DFT results

Calculations on KNaLi2Se2 [P4mm] (biaxial ε_∥ = +2%, (001) plane) with DFT (PBE) yield a mean atomic volume of 23.2 Å³/atom.

With r2SCAN meta-GGA, we obtain for FeSi-type AuBe a mean atomic volume of 12.9 Å³/atom. When it is measured, the volume is 12.71 Å³/atom (diffraction).

With vdW-DF-cx, we obtain for Li2AgIn [F-43m] a mean atomic volume of 17.4 Å³/atom. In experiments on Li2AgIn (F-43m), the volume is 17.74 Å³/atom (diffraction).

Calculations on Cs2HgGeBr6 [P4/mmm] (-1% biaxial strain in the (001) plane) with DFT (PBEsol) yield a mean atomic volume of 33.0 Å³/atom.

With SCAN, we obtain for AlB2-type TaB2 [P6/mmm] (2 GPa) a mean atomic volume of 9.0 Å³/atom. In the lab, TaB2 (P6/mmm) at ambient pressure shows a volume of 8.81 Å³/atom (diffraction).

Calculations on ScBiFe2O6 [R3] (non-spin-polarized) with DFT-LDA yield a mean atomic volume of 10.0 Å³/atom.

With PET-OMAD-S+D3(BJ) (machine-learned potential), we obtain for InGa3Se2S2 [P3m1] (2 GPa) a mean atomic volume of 21.7 Å³/atom.

With DFT (PBE), we obtain for TiVO4 [Cmmm] (-2% uniaxial strain along [001]) a mean atomic volume of 10.3 Å³/atom.

With MACE-MPA-0 (machine-learned potential), we obtain for cooperite (PtS) (biaxial ε_∥ = -1.5%, (100) plane) a mean atomic volume of 18.8 Å³/atom. When unstrained PtS (P42/mmc) is measured, the volume is 18.36 Å³/atom (diffraction).

Calculations on YAlN2 [P3m1] with MACE-MPA-0 (machine-learned potential) yield a mean atomic volume of 11.6 Å³/atom.

Calculations on y-Y2Si2O7 (+1% uniaxial deformation along [100]) with DFT (PBEsol) yield a mean atomic volume of 12.8 Å³/atom. In experiments on unstrained Y2Si2O7 (P21/m), the volume is 12.79 Å³/atom (diffraction).

With MACE-MPA-0 (machine-learned potential), we obtain for BaTiO3 [Amm2] (biaxial ε_∥ = +3.6%, (001) plane) a mean atomic volume of 14.3 Å³/atom. Measurements on unstrained BaTiO3 (Amm2) find a volume of 12.87 Å³/atom (diffraction).

With DFT (PBEsol), we obtain for GeSb2O6 [R3] a mean atomic volume of 13.5 Å³/atom.

Calculations on Ba2TiSnO6 [P4mm] (biaxial ε_∥ = -1%, (001) plane) with rigid-ion Morse (force field) (remark: doubtful) yield a mean atomic volume of 13.3 Å³/atom.

With PBE+D3(BJ), we obtain for TiW2NbS8 [P3m1] (biaxial ε_∥ = +1%, (0001) plane) a mean atomic volume of 18.2 Å³/atom.

With DFT (PBEsol), we obtain for GaAlAsSb [Pmm2] (-1.5% uniaxial strain along [100]) a mean atomic volume of 25.6 Å³/atom.